Calculated properties

According to r2SCAN+rVV10, In4GeTe7 (P-3m1) has a density of states within about 0.4 eV of the Fermi level of 0.323 states/eV per atom.

At the LDA level, AlB7Sb8 (P-6m2, No. 187) (remark: doubtful: it includes the strain energy of another functional's geometry) shows a formation energy of 0.93 eV/atom.

At the r²SCAN level, SrCaSnZrO6 (F-43m) shows a computed band gap of 4.72 eV.

According to r²SCAN, HfMoTi2O8 (Cmmm) has a formation energy of -3.07 eV/atom.

According to HSE06@PBE, GeSi2N4 (R3m, No. 160) ((11-20)-plane biaxial strain: +2.4%) has a computed smallest direct gap of 3.711 eV.

At the PW91 level, CrWN2 (Pmm2) (+2% uniaxial strain along [010], other dimensions held) shows a density of states within about 0.2 eV of the Fermi level of 0.654 states/eV per atom and a mean Fermi velocity of 3.271 10⁵ m/s.

At the HSE06 level, TiSSe (C2/m, No. 12) shows a computed band gap of 0.00 eV.

According to PBE, Y4HfZrO10 (yttrium hafnium zirconium oxide) (Amm2, No. 38) ((100)-plane biaxial strain: +0.75%) has an electron effective mass of 0.53 m_e.

According to r2SCAN+rVV10, Ir5Pd3Pb2Ge2 (iridium palladium lead germanide) (Pmm2, No. 25) (at a pressure of 4.5 GPa) has a density of states within about 0.4 eV of the Fermi level of 0.576 states/eV per atom.

At the rigid-ion Morse (force field) level, SrCaZrTiO6 (I-4, No. 82) (ε = +2% along [100], all other strain components zero) shows an energy relative to the unstrained cell of 4.103 meV/atom and a uniaxial stress, positive in tension of 5.087 GPa.

At the PBE0@PBE level, MgCdZn2O4 (P4mm) shows a computed smallest direct gap of 4.289 eV.

At the TPSS level, Ta4NbC5 (R-3m) (-1% uniaxial strain along [0001]) shows a density of states within about 0.2 eV of the Fermi level of 0.350 states/eV per atom.

According to LDA, Cd2BeSSe2 (I-4m2) has an electron effective mass of 0.11 m_e.

When CsAgO (I4/mmm) at ambient pressure is measured, the volume is 26.96 Å³/atom (diffraction). According to PBEsol, CsAgO (cesium silver oxide) (I4/mmm, No. 139) (at a pressure of 6 GPa) has a volume of 21.8 Å³/atom.

At the rev-vdW-DF2 level, B6N5P (P-6m2, No. 187) (remark: without LO-TO splitting) shows a highest zone-center phonon of 1769 cm-1.

According to PET-MAD-S 1.6+D3(BJ) (machine-learned potential), Zn2AsBr (P2, No. 3) ((001)-plane biaxial strain: +1.6%) has an energy relative to the unstrained cell of 2.517 meV/atom and a mean in-plane stress, positive in tension of 1.063 GPa.

According to LDA (VWN), hafnium carbide (P3m1, No. 156) has a density of states within about 0.2 eV of the Fermi level of 0.343 states/eV per atom.

According to SevenNet-l3i5 (machine-learned potential), the Cu-Al compound Cu5Al3 (P-6m2, No. 187) (remark: without LO-TO splitting) has a highest zone-center phonon of 372 cm-1.

At the PBEsol level, ZnMnTe2 (zinc manganese telluride) (Cm, No. 8) shows a density of 5.454 g/cm³, a mean distance to the nearest neighbour of 2.631 Å, a lattice constant a of 7.379 Å, a lattice constant b of 4.334 Å, a lattice constant c of 7.558 Å and a β of the conventional cell of 108.9 °.

According to LDA, platinum ditelluride (P-3m1, No. 164) (+1% [0001] uniaxial strain) has a density of states within about 0.2 eV of the Fermi level of 0.428 states/eV per atom and a mean Fermi velocity of 5.553 10⁵ m/s.

Measurements on Ru (hcp, P63/mmc) find a bulk modulus of 320.8 GPa. According to PBEsol, Ru (Fm-3m) has a bulk modulus of 340 GPa.

At the r²SCAN level, RbLiTaNbO6 (R3, No. 146) (lattice parameters set to KLiTaNbO6 values) shows an electron effective mass of 1.51 m_e.

At the PBEsol level, TaWSSe3 (P3m1, No. 156) shows a density of states within about 0.2 eV of the Fermi level of 0.440 states/eV per atom.

At the LDA level, Si2GeO6 (C222) (-2% biaxial strain in the (010) plane) shows an electron effective mass of 0.55 m_e.

At the PBE level, Sc2GaIn3N6 (scandium gallium indium nitride) (Cm, No. 8) ((100)-plane biaxial strain: -3%) shows an electron effective mass of 0.20 m_e.

At the PBEsol level, C40 CrSi2 (P6222) (+3% uniaxial strain along [0001], other dimensions held) shows an energy relative to the unstrained cell of 12.91 meV/atom and a uniaxial stress, positive in tension of 11.50 GPa.

According to RPBE, SrAl2ZrO6 (strontium aluminum zirconium oxide) (Imm2, No. 44) (ε_biax = +1.6% in the (001) plane, all other strains zero) has an electron effective mass of 1.30 m_e.

In experiments on S (orthorhombic, Fddd), the band gap is 2.6 eV. According to GW (G₀W₀@PBEsol), sulfur (P3221, No. 154) has a computed band gap of 4.52 eV.

At the PBE0@PBE level, a free-standing 2D crystal of AsSbSTe2 shows an electron affinity of 3.77 eV.

At the LDA level, TiTaSi2 (titanium tantalum silicide) (Pmmm, No. 47) shows a bulk modulus of 171 GPa.

According to PBEsol, Hg2Cd3S2Se3 (R3m, No. 160) has a volume of 27.1 Å³/atom.

According to PBEsol, HfTiNb2N4 (hafnium titanium niobium nitride) (Pmm2, No. 25) ((001)-plane biaxial strain: +0.75%) has a volume of 10.5 Å³/atom.